Computed values

LiAu2Ga2 (P-3m1) by r2SCAN+rVV10 => net magnetic moment 0.0 μB/atom
Li2PdGa (F-43m) by r²SCAN => net magnetic moment 0.0 μB/atom
Ba2In2Bi3 (Cmcm) by r²SCAN => net magnetic moment 0.0 μB/atom
B2 GdZn by r²SCAN => net magnetic moment 3.9 μB/atom; vs lab value: saturation moment per atom = 3.68 μB (CsCl-type cubic, 5 K, SQUID magnetometry)
wurtzite GaN (P63mc) by r²SCAN => net magnetic moment 0.0 μB/atom
LuZnGaO4 (R3m) by r²SCAN => net magnetic moment 0.0 μB/atom
ZrMo7 (P4/mmm) by GGA-PBEsol => net magnetic moment 0.0 μB/atom
MgTe (F-43m) by r2SCAN+rVV10 => net magnetic moment 0.0 μB/atom
Tb2PtGa4Si2 (I4/mmm) by r²SCAN (remark: 4f moments left out) => net magnetic moment 0.0 μB/atom
PbAu2F8 (P-1) by r2SCAN+rVV10 => net magnetic moment 0.0 μB/atom
CaZnFe2Ti4O12 (Immm) by r2SCAN+U (remark: the magnetic order is undecided) => net magnetic moment 0.4 μB/atom
V5Ge3B (P63/mcm) by r²SCAN => net magnetic moment 0.0 μB/atom
NdZnAsO (P4/nmm) by r²SCAN (remark: 4f moments left out) => net magnetic moment 0.0 μB/atom
SrMnSeO6 (P312) by r2SCAN+U => net magnetic moment 0.0 μB/atom
orthorhombic CrVO4 (Cmcm) by r²SCAN => net magnetic moment 0.0 μB/atom
Hf2V2C3 (C2/m) by r²SCAN => net magnetic moment 0.0 μB/atom
Pd2In3 (P-3m1) by r²SCAN => net magnetic moment 0.0 μB/atom
Nb2Mn3Si (P63/mmc) by r²SCAN (remark: the magnetic order is undecided) => net magnetic moment 0.0 μB/atom
TlPt2Se3 (P-3m1) by r²SCAN => net magnetic moment 0.0 μB/atom
N2S3O (P212121) by r2SCAN+rVV10 => net magnetic moment 0.0 μB/atom
TaIBr4 (Pmmn) by r²SCAN => net magnetic moment 0.0 μB/atom
YBiO3 (R3c) by r2SCANh => net magnetic moment 0.0 μB/atom
RhTh3Te2 (C2/m) by r2SCAN+rVV10 => net magnetic moment 0.0 μB/atom
U3Co2Si7 (Cmmm) by r²SCAN => net magnetic moment 0.0 μB/atom